DFT results

1. Ba4Rh2In3 (C2/m): r²SCAN 5p-projected electron count per Ba site in the occupied bands 5.9, occupied Ba 5p band center relative to the Fermi level -14.15 eV, 4d-projected electron count per Rh site in the occupied bands 8.7, occupied Rh 4d band center relative to the Fermi level -1.95 eV, 5s-projected electron count per In site in the occupied bands 1.5, occupied In 5s band center relative to the Fermi level -5.40 eV
2. BaAg2SiSe4 (I-42m): r²SCAN+rVV10 4d-projected electron count per Ag site in the occupied bands 9.9, occupied Ag 4d band centre relative to the VBM -4.16 eV, 5p-projected electron count per Ba site in the occupied bands 6.0, occupied Ba 5p band centre relative to the VBM -13.64 eV, 3p-projected electron count per Si site in the occupied bands 2.3, 4p-projected electron count per Se site in the occupied bands 4.8
3. K2CaCu2Br6 (C2/m): r²SCAN+rVV10 computed minimum direct band gap 2.51 eV
4. C15H20Cl2N2Ru (P-1): r²SCAN+rVV10 splitting of the top two valence bands 0.00 eV
5. β-Tl2TeO3: r²SCAN+rVV10 average volume per atom 19.7 Å³ per atom [measured: Tl2TeO3 (Pban): volume = 20.17 Å³/atom (298 K, diffraction)]
6. V8Ga (Fmmm): r²SCAN average volume per atom 13.6 Å³ per atom
7. Ti6NbZn (P4/mmm): r²SCAN net spin moment 0.00 μB per atom
8. K2PbBr6 (P21/c): r²SCAN+rVV10 Vzz(K) -0.44 ×10²¹ V/m², ηQ(K) 0.97, size of the K NMR quadrupolar coupling CQ 0.649 MHz, highest-frequency K NQR line 0.372 MHz, Vzz(Pb) -2.72 ×10²¹ V/m², ηQ(Pb) 0.45